First-principles data

Task: estimate the DFT (PBEsol) result for FeRu2Co5Ni2 in Cm.
Answer: near-Fermi-level density of states (DOS, window half-width ≈ 0.4 eV) 1.338 states/eV per atom, spin polarisation in the vicinity of the Fermi level -8.12 %, largest single-site spin moment (m_max) 1.661 μB and ΔH_mix relative to Fe3Co5Ni2 (Cm) and Ru3Co5Ni2 (Cm) 6.256 meV/atom

Task: estimate the GFN1-xTB (tight binding) result for gallium replacing germanium (site 3 of 7) in Ge7C in Pm (1 out of 28).
Answer: near-Fermi-level density of states (DOS, window half-width ≈ 0.4 eV) 0.166 states/eV per atom

Q: What does DFT (PBEsol) give for copper replacing cobalt (site 3 of 4) in Ta3NbCo8 in P3m1 (1 out of 24)?
A: The near-Fermi-level density of states (DOS, window half-width ≈ 0.4 eV) is 1.406 states/eV per atom, the spin polarisation in the vicinity of the Fermi level is -4.69 % and the largest single-site spin moment (m_max) is 0.636 μB.

Q: What does rMS-RPBEl give for TiTaNbCo9 in Amm2?
A: The near-Fermi-level density of states (DOS, window half-width ≈ 0.4 eV) is 0.807 states/eV per atom.

Task: estimate the r2SCAN meta-GGA result for arsenic replacing germanium (next to 4 Ir and 2 Pt) in Ir3PtGe4 in Pm (1 out of 16).
Answer: near-Fermi-level density of states (DOS, window half-width ≈ 0.4 eV) 0.299 states/eV per atom

Q: What does DFT (PBEsol) give for neutral antisite silicon on the tungsten sublattice (3-fold site) in WTi2C2Si in P3m1 (48-atom simulation cell)?
A: The near-Fermi-level density of states (DOS, window half-width ≈ 0.4 eV) is 0.371 states/eV per atom.

Task: estimate the DFT-LDA result for TiFeO4 in I-4m2.
Answer: near-Fermi-level density of states (DOS, window half-width ≈ 0.4 eV) 0.503 states/eV per atom, spin polarisation in the vicinity of the Fermi level -57.41 % and largest single-site spin moment (m_max) 2.472 μB

Q: What does r2SCAN meta-GGA give for Ge substituting for Ga in Mn2IrGa in P4/mmm (1 in 8) (remark: not the ground state; doubtful: it relaxed to a cell whose proportions differ from the given one's by over 8%)?
A: The near-Fermi-level density of states (DOS, window half-width ≈ 0.4 eV) is 0.506 states/eV per atom, the spin polarisation in the vicinity of the Fermi level is -35.08 %, the total spin magnetic moment of the cell is 63.26 μB and the largest single-site spin moment (m_max) is 3.873 μB.

Task: estimate the r2SCAN meta-GGA result for Sn substituting for In in Ti4AuInN2 in P-6m2 (1 in 4).
Answer: near-Fermi-level density of states (DOS, window half-width ≈ 0.4 eV) 0.491 states/eV per atom

Q: What does DFT (PBEsol) give for a neutral Ar interstitial in Sr2Rh4AgSn3 in P-4m2 (30-atom cell)?
A: The near-Fermi-level density of states (DOS, window half-width ≈ 0.4 eV) is 0.471 states/eV per atom.

Task: estimate the HSE06 hybrid DFT result for cadmium replacing copper in B2 PdCu (1 out of 16) (remark: doubtful).
Answer: near-Fermi-level density of states (DOS, window half-width ≈ 0.4 eV) 0.242 states/eV per atom

Task: estimate the DFT-LDA result for a neutral nitrogen interstitial defect in Ag2GaAl6 in C2/m (27-atom simulation cell).
Answer: near-Fermi-level density of states (DOS, window half-width ≈ 0.4 eV) 0.369 states/eV per atom

Q: What does r2SCAN meta-GGA give for TiTaW2 in P-3m1?
A: The near-Fermi-level density of states (DOS, window half-width ≈ 0.4 eV) is 0.982 states/eV per atom.

Q: What does DFT (PBEsol) give for a neutral oxygen interstitial defect in Sc12TiIn3 in P4/mmm (32-atom simulation cell)?
A: The near-Fermi-level density of states (DOS, window half-width ≈ 0.4 eV) is 1.317 states/eV per atom.

Q: What does DFT (PBEsol) give for selenium replacing oxygen in Y2BiO2 in I4/mmm (1 out of 10)?
A: The near-Fermi-level density of states (DOS, window half-width ≈ 0.4 eV) is 0.135 states/eV per atom.

Task: estimate the HSEsol result for neutral antisite iridium on the tungsten sublattice (site 3 of 5) in W5MoIr5Cu in Pm (24-atom simulation cell).
Answer: near-Fermi-level density of states (DOS, window half-width ≈ 0.4 eV) 0.463 states/eV per atom

Q: What does DFT (PBEsol) give for a neutral scandium interstitial in Sc2Ni5Cu5 in Pmmm (24-atom simulation cell)?
A: The near-Fermi-level density of states (DOS, window half-width ≈ 0.4 eV) is 0.687 states/eV per atom.

Q: What does r2SCAN meta-GGA give for Mg5NiRh5P in P1 (distant pair)?
A: The near-Fermi-level density of states (DOS, window half-width ≈ 0.4 eV) is 0.296 states/eV per atom.

Q: What does DFT (PBEsol) give for neutral antisite tungsten on the molybdenum sublattice in TaW6Mo in P4/mmm (32-atom simulation cell)?
A: The near-Fermi-level density of states (DOS, window half-width ≈ 0.4 eV) is 0.420 states/eV per atom.

Q: What does LDA (VWN) give for L21 TaCo2Al?
A: The near-Fermi-level density of states (DOS, window half-width ≈ 0.4 eV) is 0.721 states/eV per atom, the spin polarisation in the vicinity of the Fermi level is -5.70 % and the largest single-site spin moment (m_max) is 0.820 μB.
In experiments on it, the ordered moment is 0.75 μB (for Co).

Task: estimate the HSE06 hybrid DFT result for W substituting for Zr in Zr6PtIn in Pm-3 (1 in 24).
Answer: near-Fermi-level density of states (DOS, window half-width ≈ 0.4 eV) 0.705 states/eV per atom

Q: What does vdW-DF3-opt2 give for Hf3ZrPd2 in P4mm?
A: The near-Fermi-level density of states (DOS, window half-width ≈ 0.4 eV) is 0.670 states/eV per atom.

Q: What does HSE06 hybrid DFT give for hafnium replacing zirconium (14-fold site) in Zr5Si3 in Fmmm (1 out of 20)?
A: The near-Fermi-level density of states (DOS, window half-width ≈ 0.4 eV) is 0.715 states/eV per atom.

Task: estimate the HSE06 hybrid DFT result for gold replacing zirconium (12-fold site) in Zr5Te4 in I4/m (1 out of 15).
Answer: near-Fermi-level density of states (DOS, window half-width ≈ 0.4 eV) 0.428 states/eV per atom

Q: What does OFR2 give for Zr4MoIn3 in P4/mmm?
A: The near-Fermi-level density of states (DOS, window half-width ≈ 0.4 eV) is 0.650 states/eV per atom.

Task: estimate the HSE06 hybrid DFT result for Fe4Rh4Ni5 in P-1.
Answer: near-Fermi-level density of states (DOS, window half-width ≈ 0.4 eV) 0.327 states/eV per atom, spin polarisation in the vicinity of the Fermi level -31.36 % and largest single-site spin moment (m_max) 3.481 μB

Task: estimate the HSE06 hybrid DFT result for cadmium replacing aluminum (next to 8 Al and 4 Ta) in TiTaNiAl5 in P4/mmm (1 out of 20).
Answer: near-Fermi-level density of states (DOS, window half-width ≈ 0.4 eV) 0.423 states/eV per atom, spin polarisation in the vicinity of the Fermi level -12.60 % and largest single-site spin moment (m_max) 1.224 μB

Q: What does SG4 give for a neutral antimony vacancy defect (4-fold site) in LaIrRhSb2 in P4/nmm (30-atom simulation cell)?
A: The near-Fermi-level density of states (DOS, window half-width ≈ 0.4 eV) is 0.686 states/eV per atom.

Task: estimate the SCAN result for a neutral Si-on-Ge antisite (site 2 of 2) in SnSi4C3Ge2 in P3m1 (30-atom cell).
Answer: near-Fermi-level density of states (DOS, window half-width ≈ 0.4 eV) 0.135 states/eV per atom

Task: estimate the r2SCAN meta-GGA result for MgYAu2 in P6_3/mmc.
Answer: near-Fermi-level density of states (DOS, window half-width ≈ 0.4 eV) 0.506 states/eV per atom

Q: What does DFT-LDA give for indium replacing zinc (site 1 of 2) in AgZn2Ga in R3m (with 5.56% indium)?
A: The near-Fermi-level density of states (DOS, window half-width ≈ 0.4 eV) is 0.279 states/eV per atom.

Task: estimate the r2SCAN+rVV10 result for iron replacing molybdenum (site 2 of 2) in Mo3Ru5 in P-6m2 (with 16.7% iron).
Answer: near-Fermi-level density of states (DOS, window half-width ≈ 0.4 eV) 0.925 states/eV per atom